Calculated properties

crystal & space group & case & method & remark & result & lab value \\
\hline
As$_{2}$W & Cmc2$_{1}$ & - & PET-MAD-S 1.6 (machine-learned potential) & - & frequency of the lowest Γ-point optical mode (negative values denote imaginary frequencies) 126.7 cm^-1 & - \\
CdLi$_{2}$Te$_{2}$ & P2$_{1}$/m & - & evGW@r²SCAN & - & calculated direct gap E$_{g}$,dir 1.866 eV & - \\
CoPSe & P2$_{1}$/c & - & r2SCAN & - & ΔE$_{f}$ -0.5 eV per atom & - \\
C$_{5}$H$_{6}$IN$_{3}$O$_{2}$ & P2$_{1}$2$_{1}$2$_{1}$ & - & r²SCAN+D4+SOC & - & electron effective mass m* 5.46 m₀ & - \\
BaSrNiSbO6 & F-43m & - & LDA & - & mean density of states in a window of roughly ±0.2 eV centred on E$_{F}$ 0.235 states/eV per atom & - \\
HgMnSeTe & P-4m2 & - & PET-OMat-S (machine-learned potential) & not the ground state & ΔE$_{f}$ -0.2 eV per atom & - \\
Cu4Sb4Se3STe4 & Pm & -3% biaxial strain in the (001) plane, other dimensions held & HSE06+D3(BJ) & - & calculated E$_{gap}$ 0.8 eV & - \\
FeInRuV & F$\bar{4}$3m & - & PBEsol & - & C44 76.87 GPa; Poisson's ratio (Voigt–Reuss–Hill average) 0.340; v$_{L}$ (polycrystal) 5.821 km s⁻¹; S-wave velocity of the polycrystalline material 2.864 km s⁻¹; θ$_{D}$ from the mean sound velocity 399.6 K & - \\
ordered ZnIn$_{0.5}$Al$_{1.5}$O$_{4}$ & Cm & - & MACE-MPA-0 (machine-learned potential) & - & ΔE$_{f}$ -2.4 eV per atom & - \\
AgIn4I5 & R-3m & - & LAK & - & hole effective mass (harmonic mean over directions) 0.347 m₀ & - \\
C11H7N & P21 & +2.25% biaxial strain in the (001) plane & r²SCAN+D3(BJ) & - & calculated E$_{gap}$ 2.8 eV & - \\
C$_{16}$H$_{22}$Se$_{8}$ & P$\bar{1}$ & - & HSE06+D3(BJ) & - & calculated direct gap E$_{g}$,dir 1.312 eV & - \\
HgTa$_{3}$ & Pm$\bar{3}$n & - & PET-MAD-S 1.6 (machine-learned potential) & - & v$_{L}$ (polycrystal) 3.665 km s⁻¹; S-wave velocity of the polycrystalline material 1.495 km s⁻¹; θ$_{D}$ from the mean sound velocity 191.3 K & - \\
C$_{2}$H$_{5}$Cl & P2$_{1}$/c & pressurized to 2 GPa & rVV10 & - & V/N 9 Å³/atom & C2H5Cl (P21/c) at ambient pressure: volume 11.05 Å³/atom (120 K, diffraction) \\
Sr2Pd3ZnGe4 & P-4m2 & +1% uniaxial strain along [001] & PET-OMat-S (machine-learned potential) & - & V/N 20 Å³/atom & - \\
As$_{2}$Sb$_{2}$Te$_{3}$ & R$\bar{3}$m & - & r²SCAN+rVV10 & - & C44 37.77 GPa; Poisson's ratio (Voigt–Reuss–Hill average) 0.241 & - \\
Ti12Cu3Ni & I4/mmm & +2% uniaxial strain along [110], other dimensions held & r2SCAN & - & mean density of states in a window of roughly ±0.4 eV centred on E$_{F}$ 1.062 states/eV per atom; E$_{strained}$ − E$_{unstrained}$ 3.520 meV atom⁻¹; σ (uniaxial, tension positive) 3.481 GPa & - \\
PdTa$_{5}$ & P4/mmm & - & EAM (force field) & - & K$_{0}$ 189 GPa & - \\
CsF$_{6}$Fe & R$\bar{3}$ & - & PBEsol & - & ΔE$_{f}$ -2.2 eV per atom & - \\
Hf$_{3}$Se$_{9}$TeW$_{2}$ & P3m1 & - & r²SCAN+rVV10 & - & ΔE$_{f}$ -1.0 eV per atom & - \\
AgPt$_{7}$ & Fm$\bar{3}$m & - & HSE12 & - & calculated E$_{gap}$ 0.0 eV & - \\
FeSnPb & Ima2 & - & PET-OMat-S (machine-learned potential) & - & K$_{0}$ 57 GPa & - \\
FeAg2 & Pnma & - & PBEsol+DMFT & - & long-time d-shell moment in the paramagnet (maximum over sites) 2.398 Bohr magnetons; largest instantaneous d-shell magnetic moment 2.662 Bohr magnetons & - \\
ordered SrMg$_{0.25}$Zn$_{0.75}$Ge & C2/c & - & r2SCAN & - & ΔE$_{f}$ -0.6 eV per atom & - \\